mercury nickel chloride HgNiCl4, freestanding sheet | PBE+U | net magnetic moment μ 0.33 μB/atom
V6GaSn (space group Pm-3), spins alternating (111) planes | SCAN | net magnetic moment μ 0.31 μB/atom
cobalt nickel oxide CoNiO2 (space group R-3m, #166), -0.75% [0001] uniaxial strain | LDA | net magnetic moment μ 0.25 μB/atom
ordered VSSe0.5Te0.5 (space group P3m1, #156) | vdW-DF-cx | net magnetic moment μ 0.26 μB/atom
Fe2RhAl intermetallic (space group P4/mmm, #123) | revPBE | net magnetic moment μ 1.12 μB/atom
Fe2CoPt (space group P2/m) | PBE | net magnetic moment μ 1.87 μB/atom
YFe3 (space group R-3m), +0.75% uniaxial strain along [0001] | r2SCAN | net magnetic moment μ 1.64 μB/atom [expt.: unstrained YFe3 (R-3m): net moment = 1.22 μB/atom (at a low temperature)]
Co3Pt2Cu3 intermetallic (space group P-4m2, #115) | PBE | net magnetic moment μ 0.75 μB/atom
FeCoMnNi (space group P4mm), on the lattice of FeCoPtNi | LDA | net magnetic moment μ 2.16 μB/atom [expt.: unstrained FeCoMnNi (fcc, Fm-3m): saturation moment per atom = 0.19 μB (as-cast, not at 0 K)]
CuFe7C2 (space group P4/mmm), -1% biaxial strain in the (001) plane | PBE | net magnetic moment μ 1.32 μB/atom
titanium vanadium oxide TiV3O6 (space group R3, #146), (0001)-plane biaxial strain: +0.5% | HSEsol | net magnetic moment μ 0.10 μB/atom
FeZnAsCl (space group Cm), +2.4% biaxial strain in the (001) plane | PBE+D3(BJ) | net magnetic moment μ 0.00 μB/atom
hafnium cobalt nickel silicide HfCoNiSi2 (space group I-4m2, #119) | PW91 | net magnetic moment μ 0.08 μB/atom
FeSr3Si5O14 (space group P1, #1) | r2SCAN | net magnetic moment μ 0.17 μB/atom
tungsten vanadium selenide WVSe4 (space group P-6m2, #187) | PBE+D3(BJ) | net magnetic moment μ 0.15 μB/atom
CoNiCu intermetallic (space group P3m1, #156) | vdW-DF2 | net magnetic moment μ 0.74 μB/atom
lithium thallium vanadium oxide Li3TlV2O6 (space group Pc, #7) | r2SCAN | net magnetic moment μ 0.17 μB/atom
MnPd intermetallic (space group C2/m, #12), at 6 GPa | PBEsol | net magnetic moment μ 0.00 μB/atom
MgNiTi2O6 (space group R3), at 7.5 GPa | revPBE | net magnetic moment μ 0.20 μB/atom
WVS3Se (space group P3m1) | LDA | net magnetic moment μ 0.00 μB/atom
CoAg intermetallic (space group P-6m2, #187) | PBEsol | net magnetic moment μ 0.88 μB/atom
ThCr2Si2-type Co2BaAs2 (space group I4/mmm, #139), spin-polarized, FM | PBEsol | net magnetic moment μ 0.20 μB/atom
Mn3Sn (space group P63/mmc) | PBEsol | net magnetic moment μ 1.26 μB/atom
VInS2Se2 (space group P3m1, #156) | PBE+D3(BJ) | net magnetic moment μ 0.14 μB/atom
CoCu intermetallic (space group P6_3/mmc, #194) | r2SCAN | net magnetic moment μ 0.91 μB/atom
BiRuAl2O6 (space group R3) | PBEsol | net magnetic moment μ 0.10 μB/atom
rubidium potassium manganese oxide Rb2K2Mn3O5 (space group P-1, #2) | PBE+U | net magnetic moment μ 0.00 μB/atom
copper zinc oxide CuZn5O6 (space group Cm, #8) | r2SCAN | net magnetic moment μ 0.08 μB/atom
iron manganese boride FeMnB2 (space group Amm2, #38) | PBE | net magnetic moment μ 0.80 μB/atom [expt.: FeMnB2 (alloy, Pnma): saturation moment per atom = 0.6816 μB (magnetometry)]
ordered Rb0.5Na3.5MnO3 (space group C2/m, #12) | PBE+U | net magnetic moment μ 0.00 μB/atom
Li2AgNiO3 (space group Pm) | PBE+U | net magnetic moment μ 0.21 μB/atom
CsCl-type CuTi, initial space group P4/mmm | PBE (remark: doubtful: the cells may be in different spin or electronic states, so their differences needn't come from the stated change) | net magnetic moment μ 0.44 μB/atom